We ran PBEsol on Co₆RhRu₃ in P3m1, trigonal (under uniaxial strain of +3% in the [1-100] direction) and found that its lattice parameter along the a axis is 2.645 angstrom, its c lattice constant is 19.98 angstrom, its mass density is 10.63 g/cm3, its mean nearest-neighbour distance is 2.469 angstrom, its d_min(Rh–first shell) is 2.563 angstrom and its longest center-to-vertex distance in the Rh coordination polyhedron is 2.659 angstrom.
We ran HSE06+D3 on Ti3PtS8 in R-3m (+3% biaxial strain in the (0001) plane) and found that its lattice parameter along the a axis is 6.963 angstrom, its c lattice constant is 17.70 angstrom, its mass density is 3.989 g/cm3, its mean nearest-neighbour distance is 2.412 angstrom, its d_min(S–first shell) is 2.403 angstrom and its longest center-to-vertex distance in the S coordination polyhedron is 2.437 angstrom.
When Al₃Co₄Ti in P4/mmm, tetragonal (+2.4% (110) biaxial strain) is calculated with r2SCAN, the lattice parameter along the a axis is 5.671 angstrom, the c lattice constant is 2.992 angstrom, the mass density is 6.296 g/cm3, the mean nearest-neighbour distance is 2.468 angstrom, the d_min(Co–first shell) is 2.466 angstrom and the longest center-to-vertex distance in the Co coordination polyhedron is 2.535 angstrom.
We ran PBEsol on CrNi₆Sn in P4/mmm, tetragonal and found that its lattice parameter along the a axis is 3.590 angstrom, its c lattice constant is 7.155 angstrom, its mass density is 9.416 g/cm3, its mean nearest-neighbour distance is 2.470 angstrom, its d_min(Ni–first shell) is 2.447 angstrom and its longest center-to-vertex distance in the Ni coordination polyhedron is 2.624 angstrom.
When Al₆As₇B in R3m, rhombohedral is calculated with HSE06, the lattice parameter along the a axis is 3.930 angstrom, the c lattice constant is 67.78 angstrom, the mass density is 3.831 g/cm3, the mean nearest-neighbour distance is 2.371 angstrom, the d_min(Al–first shell) is 2.426 angstrom and the longest center-to-vertex distance in the Al coordination polyhedron is 2.464 angstrom.
We ran HSE06 on C₃Si in Pmma, orthorhombic (+1.5% (001) biaxial strain) and found that its lattice parameter along the a axis is 2.831 angstrom, its length of lattice vector b is 2.842 angstrom, its c lattice constant is 8.056 angstrom, its mass density is 3.285 g/cm3, its mean nearest-neighbour distance is 1.699 angstrom and its d_min(C–first shell) is 1.652 angstrom.
We ran r2SCAN on Hg5SSeTe3 in R3m (+1.6% biaxial strain in the (0001) plane) and found that its lattice parameter along the a axis is 4.584 angstrom, its c lattice constant is 54.49 angstrom, its mass density is 7.518 g/cm3, its mean nearest-neighbour distance is 2.728 angstrom, its d_min(Te–first shell) is 2.823 angstrom and its longest center-to-vertex distance in the Te coordination polyhedron is 2.846 angstrom.
We ran r2SCAN on ordered Mg₀.₄Hg₀.₄Zn₀.₂Te in R3m, rhombohedral (R3m-type order, 0% pairs of dissimilar atoms) and found that its lattice parameter along the a axis is 4.558 angstrom, its c lattice constant is 55.76 angstrom, its mass density is 5.727 g/cm3 and its mean nearest-neighbour distance is 2.768 angstrom.
We ran r2SCAN on Ti2SiGe3 in C2 and found that its lattice parameter along the a axis is 4.973 angstrom, its length of lattice vector b is 8.534 angstrom, its c lattice constant is 5.003 angstrom, its mass density is 6.154 g/cm3, its mean nearest-neighbour distance is 2.597 angstrom and its lattice parameter β (conventional cell) is 119.7 deg.
When CuIr₇ in Fm-3m, cubic is calculated with r2SCAN, the lattice parameter along the a axis is 7.648 angstrom, the mass density is 20.92 g/cm3, the mean nearest-neighbour distance is 2.704 angstrom, the d_min(Cu–first shell) is 2.704 angstrom and the longest center-to-vertex distance in the Cu coordination polyhedron is 2.704 angstrom.
We ran PBEsol on AlCo₂Cu₂Ir in Imm2, orthorhombic (P = 12 GPa) and found that its lattice parameter along the a axis is 4.061 angstrom, its length of lattice vector b is 4.837 angstrom, its c lattice constant is 7.031 angstrom, its mass density is 11.16 g/cm3, its mean nearest-neighbour distance is 2.362 angstrom and its d_min(Al–first shell) is 2.352 angstrom.
We ran r2SCAN on InN₃Ti₄ in P6₃/mmc, hexagonal and found that its lattice parameter along the a axis is 3.025 angstrom, its c lattice constant is 23.93 angstrom, its mass density is 6.098 g/cm3 and its mean nearest-neighbour distance is 2.208 angstrom.
When Fe6In2SnPb3 in Imm2 (at 6 GPa) is calculated with r2SCAN (remark: not the ground state), the lattice parameter along the a axis is 5.286 angstrom, the length of lattice vector b is 9.017 angstrom, the c lattice constant is 9.163 angstrom, the mass density is 9.923 g/cm3, the mean nearest-neighbour distance is 2.645 angstrom and the d_min(In–first shell) is 2.643 angstrom.
We ran r2SCAN on Ga₅Sn₃ in P4/mmm, tetragonal (remark: doubtful: the k-mesh, or the interpolation on it, may be too coarse) and found that its lattice parameter along the a axis is 3.299 angstrom and its c lattice constant is 15.79 angstrom.
We ran r2SCAN on Cu₃Zr₅ in P4/mmm, tetragonal (+0.5% (001) biaxial strain) and found that its lattice parameter along the a axis is 3.225 angstrom, its c lattice constant is 14.51 angstrom, its mass density is 7.117 g/cm3, its mean nearest-neighbour distance is 2.845 angstrom, its d_min(Zr–first shell) is 2.818 angstrom and its longest center-to-vertex distance in the Zr coordination polyhedron is 3.448 angstrom.
When Co₂Fe₅Ni₅ in C2/m, monoclinic is calculated with r2SCAN, the lattice parameter along the a axis is 10.97 angstrom, the length of lattice vector b is 3.608 angstrom, the c lattice constant is 7.664 angstrom, the mass density is 8.559 g/cm3, the mean nearest-neighbour distance is 2.453 angstrom and the lattice parameter β (conventional cell) is 117.9 deg.
When Au9InSn2 in P-6m2 (-3% biaxial strain in the (0001) plane) is calculated with r2SCAN, the lattice parameter along the a axis is 3.484 angstrom, the c lattice constant is 23.24 angstrom, the mass density is 14.44 g/cm3, the mean nearest-neighbour distance is 2.786 angstrom, the d_min(Sn–first shell) is 2.811 angstrom and the longest center-to-vertex distance in the Sn coordination polyhedron is 2.815 angstrom.
When GaMnRu₂ in R-3m, rhombohedral is calculated with r2SCAN, the lattice parameter along the a axis is 4.217 angstrom, the c lattice constant is 10.30 angstrom, the mass density is 10.26 g/cm3, the mean nearest-neighbour distance is 2.576 angstrom, the d_min(Ga–first shell) is 2.576 angstrom and the longest center-to-vertex distance in the Ga coordination polyhedron is 2.581 angstrom.
In the lab, Ag2SiO3 (P212121) shows a = 4.527, b = 7.108, c = 9.959 Å (diffraction, on the paper's own axes) and a density of 6070 kg/m³ (orthorhombic). When silver metasilicate (Ag₂SiO₃) in P2₁2₁2₁, orthorhombic is calculated with r2SCAN, the lattice parameter along the a axis is 4.550 angstrom, the length of lattice vector b is 6.983 angstrom, the c lattice constant is 10.15 angstrom, the mass density is 6.010 g/cm3, the mean nearest-neighbour distance is 1.821 angstrom and the d_min(Ag–first shell) is 2.145 angstrom.
We ran HSE06 on Cs2ZnSi in Cmcm and found that its lattice parameter along the a axis is 11.65 angstrom, its length of lattice vector b is 8.002 angstrom, its c lattice constant is 6.669 angstrom, its mass density is 3.837 g/cm3, its mean nearest-neighbour distance is 3.081 angstrom and its d_min(Cs–first shell) is 3.784 angstrom.
We ran r2SCAN on Ba3Mg6Pt3Ag2Au in Fmm2 (+1.5% biaxial strain in the (010) plane) and found that its lattice parameter along the a axis is 6.377 angstrom, its length of lattice vector b is 18.62 angstrom, its c lattice constant is 12.48 angstrom, its mass density is 6.973 g/cm3, its mean nearest-neighbour distance is 2.868 angstrom and its d_min(Au–first shell) is 2.829 angstrom.
When O₈V₂W in Cmm2, orthorhombic is calculated with r2SCAN, the lattice parameter along the a axis is 3.693 angstrom, the length of lattice vector b is 19.27 angstrom, the mass density is 4.862 g/cm3, the mean nearest-neighbour distance is 1.742 angstrom and the longest center-to-vertex distance in the V coordination polyhedron is 1.998 angstrom.
When FeMn₄Ni₃ in Pmmm, orthorhombic (under uniaxial strain of -1% in the [010] direction) is calculated with PBEsol, the lattice parameter along the a axis is 2.937 angstrom, the length of lattice vector b is 3.946 angstrom, the c lattice constant is 7.944 angstrom, the mass density is 8.146 g/cm3, the mean nearest-neighbour distance is 2.451 angstrom and the d_min(Ni–first shell) is 2.460 angstrom.
We ran HSE06 on NNbO₂Sr in Ima2, orthorhombic (P = 5 GPa) and found that its lattice parameter along the a axis is 7.919 angstrom, its length of lattice vector b is 5.690 angstrom, its c lattice constant is 5.727 angstrom, its mass density is 5.830 g/cm3, its mean nearest-neighbour distance is 2.031 angstrom and its d_min(O–first shell) is 1.949 angstrom.
When OPb₃Si in Pm-3m, cubic is calculated with r2SCAN, the lattice parameter along the a axis is 4.964 angstrom, the mass density is 9.035 g/cm3 and the mean nearest-neighbour distance is 2.688 angstrom.
We ran r2SCAN on CsFeMnO₆ in P-31m, trigonal (remark: not the ground state) and found that its lattice parameter along the a axis is 4.891 angstrom, its c lattice constant is 13.37 angstrom, its mass density is 4.075 g/cm3 and its mean nearest-neighbour distance is 1.958 angstrom.
We ran HSE06 on Ca4AsSe2Cl in I4/mmm and found that its lattice parameter along the a axis is 5.898 angstrom, its c lattice constant is 12.07 angstrom, its mass density is 3.389 g/cm3 and its mean nearest-neighbour distance is 2.910 angstrom.
When As₆Ga₄In₃Sb in Cm, monoclinic is calculated with r2SCAN, the lattice parameter along the a axis is 18.33 angstrom, the length of lattice vector b is 4.177 angstrom, the c lattice constant is 10.22 angstrom, the mass density is 5.463 g/cm3, the mean nearest-neighbour distance is 2.514 angstrom and the lattice parameter β (conventional cell) is 111.9 deg.
When ordered Ba₀.₅Sr₀.₅RuO₃ in Imm2, orthorhombic is calculated with r2SCAN, the lattice parameter along the a axis is 5.619 angstrom, the length of lattice vector b is 7.933 angstrom, the c lattice constant is 5.656 angstrom, the mass density is 6.890 g/cm3, the mean nearest-neighbour distance is 2.118 angstrom and the d_min(Sr–first shell) is 2.559 angstrom.
When PtTe₄Ti in P2/m, monoclinic (P = 2 GPa) is calculated with r2SCAN+D3(BJ), the lattice parameter along the a axis is 5.841 angstrom, the length of lattice vector b is 3.915 angstrom, the c lattice constant is 6.708 angstrom, the mass density is 8.157 g/cm3, the mean nearest-neighbour distance is 2.708 angstrom and the d_min(Ti–first shell) is 2.727 angstrom.
When Mn5Ni in Amm2 is calculated with r2SCAN, the lattice parameter along the a axis is 3.937 angstrom, the length of lattice vector b is 2.449 angstrom, the c lattice constant is 12.91 angstrom, the mass density is 8.891 g/cm3 and the mean nearest-neighbour distance is 2.414 angstrom.
We ran HSE06 on AgAl₂CuS₄ in I-42m, tetragonal (P = 5 GPa) and found that its lattice parameter along the a axis is 5.200 angstrom, its c lattice constant is 11.10 angstrom, its mass density is 3.914 g/cm3, its mean nearest-neighbour distance is 2.274 angstrom, its d_min(Cu–first shell) is 2.283 angstrom and its longest center-to-vertex distance in the Cu coordination polyhedron is 2.283 angstrom.